Crystal  Space group  Case  Method  Remark  Calculated band gap [eV]  measured
periclase (MgO)  -  +0.8% isotropic strain within the (111) plane  GW (G0W0 from PBE)  -  6.68  unstrained MgO (Fm-3m): band gap = 7.8 eV
CoAl  P3m1, trigonal  -  GGA-PBEsol  -  0.00  CoAl (Pm-3m): band gap = 0 eV (metallic, no gap)
Ag2Au2SSe  Amm2, orthorhombic  -  GGA-PBE  doubtful: the gap is so narrow that the bands may be crossed or inverted  0.10  -
TaNbO5  P21/m, monoclinic  -  r²SCAN+rVV10  -  2.64  -